Calculated properties

compound & symmetry & method & remark & result & measured \\
\hline
MgHg2CdSe4 & I-42m & r2SCAN+rVV10 & - & formation energy from the elements -0.6 eV per atom & - \\
CaGeO3 & R-3 & HSE06 hybrid DFT & - & calculated minimum direct energy gap 6.15 eV & - \\
AgInSnS$_{4}$ & #74 & r2SCAN+rVV10 & - & atomic volume 22 Å^3/atom & - \\
zinc silicate phase III & - & strained cells' levels (r2SCAN, without spin-orbit coupling) & - & deformation potential constant E$_{1}$ for electrons 3.8 eV & - \\
Sr2Co(SeO3)3 & P-1 & Boltzmann equation in r2SCAN+U & without scattering by spins & lattice thermal conductivity anisotropy κ$_{max}$/κ$_{min}$ at room temperature (r2SCAN+U) 1.28; lattice thermal conductivity along the least conductive direction at room temperature (r2SCAN+U) 1.17 W/(m K); Tr(κ$_{ph}$)/3 at room temperature from the phonon Boltzmann equation at the r2SCAN+U level 1.31 W/(m K) & - \\
CuZn$_{2}$AlS$_{4}$ & #121 & r2SCAN+rVV10 with independent particles and HSE06's gap, where absorption reaches 1 per μm & - & threshold energy hν for an absorption coefficient of 1 per micron 3.27 eV & - \\
ordered Ge$_{0.25}$Si$_{0.75}$ & #115 & an independent-particle absorption spectrum (r2SCAN, shifted to G0W0's gap) & by direct transitions alone, 1.87 eV above the indirect gap & threshold energy hν for an absorption coefficient of 1 per micron 2.94 eV & - \\
DySb$_{3}$S$_{6}$ & #11 & r2SCAN+rVV10 with independent particles and HSE06's gap & - & polarization anisotropy of the absorption onset 0.20 eV; electronic contribution to the relative permittivity at the independent-particle level 11.67; abs. coeff. (589 nm) 11.46 per μm & - \\
V-phase Ti$_{4}$Ni$_{4}$Si$_{7}$ & - & r2SCAN, from the optical spectrum & - & intraband plasma frequency 2.19 eV & - \\
Pd$_{13}$Te$_{2}$ & #2 & Meep, on r2SCAN & - & dense L/S contrast of the mask 96.1 %; mask ΔBF between two pitches 8.2 nm & - \\
La$_{2}$Ni$_{2}$Si & #71 & r2SCAN+rVV10, harmonic & - & min. optical phonon freq. at Γ (DFT-r2SCAN, neg. if imag.) 78 cm-1; highest Γ-point phonon frequency without LO-TO splitting (r2SCAN) 299 cm-1; lowest cell-doubling phonon frequency (r2SCAN, negative if imaginary) 38 cm-1; largest imaginary phonon frequency (r2SCAN, given as negative, 0 if none) 0 cm-1; phonon cutoff frequency from r2SCAN 299 cm-1; mean phonon wavenumber at the r²SCAN level 133 cm-1 & - \\
DyTiSbO$_{6}$ & #33 & r2SCAN meta-GGA & - & atomic volume 12 Å^3/atom & - \\
Sm$_{2}$Pd$_{3}$Si$_{5}$ & #72 & r2SCAN meta-GGA & - & incompressibility 136 GPa & - \\
tungsten disulfide & #194 & a thermal average over PBEsol's bands (fitted to HSE06's) & - & HSE06 hole conductivity mass m*$_{cond}$ 0.547 m_e & - \\
TiSn$_{2}$ & #70 & r2SCAN meta-GGA & - & G-modulus 37 GPa; Young's modulus (Y) 95 GPa & - \\
MgCdGe$_{2}$As$_{4}$ & #82 & r2SCAN meta-GGA & - & atomic volume 25 Å^3/atom & - \\
ordered GaSb$_{0.125}$P$_{0.875}$ & #216 & r2SCAN meta-GGA & - & incompressibility 81 GPa & - \\
Ba$_{5}$Bi$_{2}$O$_{2}$(1 0 1) surface & #9 & r2SCAN+rVV10 & - & surface energy per unit area 0.6 J/m^2 & - \\
BaLaCuO$_{2}$(BO$_{3}$) & #100 & r2SCAN, at 300 K with vibrations & - & vibrationally corrected r²SCAN volume at room temperature 13.16 Å^3/atom & volume = 12.96 Å³/atom (diffraction) \\
ScRh$_{4}$In$_{3}$(0 0 1) surface & #139 & r2SCAN+rVV10 & - & WF 4.2 eV & - \\
scandium dioxide & #12 & r2SCAN with independent particles and HSE06's gap, where absorption reaches 1 per μm & by direct transitions alone, 0.18 eV above the indirect gap & threshold energy hν for an absorption coefficient of 1 per micron 5.49 eV & - \\
Ba$_{3}$P$_{14}$ & #14 & HSE06 hybrid DFT & - & calculated minimum direct energy gap 2.56 eV & - \\
BaGa$_{2}$As$_{2}$ & #10 & r2SCAN meta-GGA & - & κ$_{ph}$,a (300 K, r2SCAN BTE) 2.84 W/(m K); lattice thermal cond. κ$_{latt}$ ∥ b (T = 300 K, r2SCAN, Boltzmann eq.) 3.94 W/(m K); κ$_{L}$,c(300 K) from DFT (r2SCAN) + phonon BTE 2.66 W/(m K); phonon mean free path at 50% cumulative lattice thermal conductivity at room temperature (BTE, r2SCAN) 34.8 nm; mean κ$_{lat}$ at room temperature with no phonon–isotope scattering (r2SCAN phonon BTE) 3.18 W/(m K); four-phonon contribution to the total scattering rate of heat-carrying phonons at room temperature (BTE, r2SCAN) 5.4 % & - \\
Mg$_{2}$HgSeS$_{2}$ & #36 & r2SCAN+rVV10 & - & net magnetic moment μ 0.0 μ_B/atom & - \\